Computed values

orthorhombic tridymite (silica) (C2221)
functional: GGA-PBE
average volume per atom: 16 Å³/atom
expt.: volume 15.08 Å³/atom (diffraction)

IrPtGeSi (Pmn21)
functional: vdW-DF2
remark: doubtful: it includes the strain energy of another functional's geometry
formation energy per atom: -0.2 eV/atom

NbWS4 (Pmmn), neutral W-on-Nb antisite (W_Nb), 24 atoms per supercell
functional: GFN1-xTB (tight binding)
remark: doubtful: it relaxed to a cell whose proportions differ from the given one's by over 8%
average DOS within approximately ±0.4 eV of the Fermi level: 0.474 states/eV per atom

awaruite (FeNi3), (111)-oriented surface, film thickness 8.1 Å
functional: GGA-PBEsol
avg. NN distance r_NN: 2.413 Å
slab thickness d between the centres of the outermost atoms: 5.974 Å
shortest interatomic contact: 2.391 Å

(100)-oriented marcasite-type iron diselenide surface, film thickness 11.8 Å
functional: GGA-PBEsol
work function: 5.0 eV

Ti2NbMoN4 (P-3m1), Mo-site Sb (Sb_Mo), 1 of 4 replaced
functional: GGA-PBE
average DOS within approximately ±0.4 eV of the Fermi level: 0.551 states/eV per atom

zirconium nitride bromide (Pmmn), 2D sheet, 3L
functional: r2SCAN+D3(BJ)
avg. NN distance r_NN: 2.346 Å
thickness between the outermost atoms: 23.40 Å
average interlayer spacing: 8.722 Å

AgCuO (P4322), (100) surface, 13.2 Å film
functional: HSEsol
calculated direct band gap: 0.805 eV

PdNi3Si4 (Pm)
functional: r²SCAN
average DOS within approximately ±0.4 eV of the Fermi level: 0.275 states/eV per atom

(100)-oriented Cd3SSe2 surface (Imm2), film thickness 6.5 Å
functional: r²SCAN
electron affinity (EA): 4.0 eV

Pd4Au3Ag2In3 (Imm2), Hg substituting for In (next to 3 Ag, 4 Au and 5 Pd), 16.7% Hg
functional: r2SCAN+D3(BJ)-ATM
average DOS within approximately ±0.4 eV of the Fermi level: 0.312 states/eV per atom

Ga2AlP2As (P3m1), P-site Si (Si_P) (next to 3 Al and 1 Ga), 1 of 8 replaced
functional: GGA-PBE
cell parameter a: 3.955 Å
lattice parameter c: 9.736 Å
average distance from the dopant site to its 4 nearest neighbors: 2.420 Å
volumetric strain based on volume per atom: 0.970 %

(100)-oriented ordered Ga0.8Al0.2P surface (I-4), film thickness 17.4 Å
functional: PBE+D3
electron affinity (EA): 3.3 eV

L21 NbNi2Al
functional: WC
average DOS within approximately ±0.4 eV of the Fermi level: 0.692 states/eV per atom

ordered Mg0.5Cd0.5Cl2 (C2/m)
functional: LDA (VWN)
calculated direct band gap: 3.776 eV

Ca2MgPdZn (Imm2)
functional: PET-MAD-S 1.6 (machine-learned potential)
VRH shear modulus G: 19.41 GPa
VRH Young's modulus: 50.50 GPa

Pt4Ag (P-1)
functional: PET-OMat-S (machine-learned potential)
average volume per atom: 16 Å³/atom

MgCdSTe (R3m), (11-20) surface, 6.5 Å film
functional: HSE06
valence band maximum below the vacuum level: 6.3 eV

ordered AlSe0.75S0.25 (P3m1), Al-site Cd (Cd_Al) (site 4 of 4), 1 of 16 replaced
functional: r2SCAN+D3(BJ)-ATM
remark: doubtful: it includes the strain energy of another functional's geometry
ΔE_sub: 1.5 eV

CaBe2Ge2 (P4/nmm)
functional: GGA-PBE
average DOS within approximately ±0.2 eV of the Fermi level: 0.141 states/eV per atom

Hf2TiSi3C6 (Cm)
functional: GGA-PBEsol
remark: doubtful: it includes the strain energy of another functional's geometry
formation energy per atom: 0.0 eV/atom

(100)-oriented ordered Al0.5Ga0.5As surface (P-4m2), film thickness 18.3 Å
functional: LDA
remark: doubtful: it includes the strain energy of another functional's geometry
surface energy per unit area: 0.9 J/m2

ordered W0.5Mo0.5Te2 (Pmn21), 2D sheet, 1L
functional: PBE+D3(BJ)
cleavage energy: 0.6 J/m2

MgCd2Cl6 (P-31m), sheet, 2 layers
functional: r2SCAN+D3(BJ)
calculated energy gap: 4.7 eV